First-principles data

With r²SCAN, we obtain for paraelectric lithium metaniobate an average volume per atom of 10.6 A^3/atom. Experimentally, it has a volume of 10.29 Å³/atom (diffraction). Calculations on Sn$_3$Mg$_5$Cs$_2$ in I4/mmm with rSCAN (remark: doubtful) yield a D(E) averaged from about 0.2 eV below to about 0.2 eV above E$_F$ of 0.207 states/eV per atom. Calculations on Sn$_2$Cu$_2$CeLa in P$\bar{3}$m1 with MACE-MPA-0 (machine-learned potential) yield a G$_H$ of 34.06 GPa, an isotropic Young's modulus in the Voigt–Reuss–Hill (VRH) scheme of 85.18 GPa, a single-crystal elastic constant C11 of 138.7 GPa, a single-crystal elastic constant C12 of 42.52 GPa, a single-crystal elastic constant C13 of 45.89 GPa and a single-crystal elastic constant C33 of 47.83 GPa. Calculations on lanthanum nickel borocarbide in I4/mmm with PBEsol yield an average volume per atom of 11.4 A^3/atom. Calculations on ZrSiC2 in P3m1 with PBEsol (remark: doubtful: it includes the strain energy of another functional's geometry) yield a formation energy per atom of 0.01 eV/atom. Calculations on NiPt$_7$Ge$_4$Si$_4$ in Pm with PBEsol (remark: doubtful: it includes the strain energy of another functional's geometry) yield a formation energy per atom of -0.58 eV/atom. With PBE0@PBE, we obtain for C in Fd-3m a calculated direct band gap of 7.625 eV. As measured, it has a smallest direct gap of 7.4 eV (diamond, single crystal, 300 K, type IIa, optical). Calculations on spinel iron thiochromite (P = 2.5 GPa) with PBEsol yield a net magnetic moment μ of 0.29 μB/atom. As measured, FeCr2S4 (normal spinel, Fd-3m) at ambient pressure has a saturation moment per atom of 0.2686 μB (single crystal, 4.2 K, SQUID magnetometry). With PET-OMat-S (machine-learned potential), we obtain for alpha2-GaTi$_3$ ((0001) plane strained biaxially by +1.5%) (remark: without LO-TO splitting) an ω$_{max}$(Γ) of 265 1/cm. With MACE-MPA-0 (machine-learned potential), we obtain for hexagonal lanthanum oxysulphide ((0001) plane strained biaxially by +1.5%) an average volume per atom of 20.3 A^3/atom. As measured, unstrained La2O2S (P-3m1) has a volume of 19.70 Å³/atom (diffraction). With GLLB-SC, we obtain for cubic perovskite barium metatitanate (uniaxial strain ∥ [001]: +1%) (remark: doubtful) an orientationally averaged effective hole mass (harmonic average) of 1.108 m0. With PBE, we obtain for ZrHfSe$_4$ in P$\bar{4}$m2 a crystal density of 6.731 g/cc, a mean distance to the closest neighbouring atom of 2.685 Å, a lattice constant a of 4.629 Å, a cell length c of 6.742 Å and a ⟨d$_{NN}$⟩ (Zr site, 4-fold coordination) of 2.690 Å. With PBEsol, we obtain for scandium(III) nitride in P6$_3$mc (at the lattice parameters of InN) a single-crystal elastic constant C33 of 128.7 GPa, a single-crystal elastic constant C44 of 58.32 GPa, a VRH Poisson's ratio of 0.280, an aggregate compressional wave velocity V$_P$ of 7.336 km/s, a transverse acoustic velocity v$_T$ in polycrystalline form of 4.056 km/s and a θ$_D$ from the mean sound velocity of 539.7 K. Experiment gives unstrained ScN (Fm-3m) a Debye temperature of 721 K. With r²SCAN, we obtain for Al$_2$PAs in P$\bar{4}$m2 (at the lattice parameters of Ga$_2$PAs) (remark: doubtful) a CBM effective mass of 0.32 m0. With SevenNet-l3i5 (machine-learned potential), we obtain for TaSbO5 in C2/m (remark: without LO-TO splitting) an ω$_{max}$(Γ) of 940 1/cm. Calculations on Zn$_5$MgO$_6$ in P3m1 with HSE06@PBE yield a calculated direct band gap of 2.812 eV.